Calculations on K2Pd2CoS4 in Fmmm (no spin) with WC yield a calculated energy band gap of 0.00 eV. Calculations on monoclinic AsLa2Se in C2/c with DFT-HSE06 yield a density of states N(E) averaged over approximately EF ± 0.4 eV of 0.335 states/eV per atom. Calculations on triclinic C22H12N2O2S in P-1 (under 3 GPa) with rVV10 yield a distance from oxygen to the furthest atom in its first coordination sphere of 1.461 Å and a (V − V0)/V0 of -12.32 %. With EAM (force field), we obtain for tetragonal AlPt2Ti in P4/mmm ((001) in-plane biaxial strain of -1%) (remark: doubtful: it relaxed to a cell whose proportions differ from the given one's by over 8%; without LO-TO splitting) a maximum zone-center phonon frequency (no LO-TO splitting) of 276 cm⁻¹. With PET-OMAD-S (machine-learned potential), we obtain for tetragonal PScTe in P4/nmm a formation energy from the elements of -1.03 eV/atom. Calculations on tetragonal Ag3AuLa4 in P4/mmm (under 4 GPa) with BEEF-vdW yield a V/N of 26.6 Å³/atom. Calculations on trigonal Al5As4InP2 in P3m1 with DFT-PBEsol yield an effective mass of electrons of 0.33 m0. With rigid-ion Morse (force field), we obtain for orthorhombic MgO6Zn5 in C222 ((010) in-plane biaxial strain of +1.6%) a V/N of 11.8 Å³/atom. With DFT-PBEsol, we obtain for tetragonal MgPb4SSe4 in I4/m (under 1.5 GPa) a V/N of 25.7 Å³/atom. Calculations on orthorhombic cadmium aluminate in Imma ((001) in-plane biaxial strain of +4.5%) with DFT-HSE06 yield a distance from aluminum to the furthest atom in its first coordination sphere of 2.136 Å and a lattice strain Δd/d0 of the (001) planes of -3.930 %. Calculations on monoclinic AsCa3Hg2P3 in Cm with DFT-r2SCAN yield a density of states N(E) averaged over approximately EF ± 0.2 eV of 0.055 states/eV per atom. Calculations on TaNbCo4 in P-3m1 (P-3m1 order with 62% unlike pairs) with DFT-PBEsol yield a V/N of 12.2 Å³/atom. Calculations on YMn2SnSi in I4mm with PBEsol+DMFT yield a largest local d moment surviving at long times in the paramagnet of 2.336 μ_B and a largest unscreened (instantaneous) d-shell local moment of 2.853 μ_B. Calculations on rhombohedral F6NiPt in R-3 with DFT-HSE06 yield a V/N of 12.6 Å³/atom. When it is measured, the volume is 12.00 Å³/atom (diffraction). Calculations on monoclinic Ag2Ba2S2Se in C2/m with vdW-DF-cx (remark: doubtful) yield an effective mass of electrons of 0.27 m0. Calculations on hexagonal Co3V in P63/mmc ((10-10) in-plane biaxial strain of -3%) with DFT-r2SCAN yield a density of states N(E) averaged over approximately EF ± 0.4 eV of 0.786 states/eV per atom, an E_strained − E_unstrained of 36.38 meV/atom and an average in-plane normal stress (+ tensile, − compressive) of -19.42 GPa.